Calculated properties

| formula | symmetry | case | functional | result | measured |
|---|---|---|---|---|---|
| SrZnO2 | Pna21 | (010) surface, 10.8 Å film | HISS | calculated E_g^dir 4.197 eV | SrZnO2 (Pnma): band gap 3.95 eV (nanostructure, optical absorption edge) |
| Sc3YGe8 | #21 | - | DFT-PBEsol | calculated bandgap energy 0.00 eV | - |
| MoAl | P4/nmm | - | TM | electronic density of states near the Fermi level (within about 0.4 eV) 0.537 states/eV per atom | - |
| CuSr2Si | #160 | neutral H in an interstitial position, 28 atoms per supercell | DFT-r2SCAN | maximum host-atom displacement Δr_max 0.100 Å | - |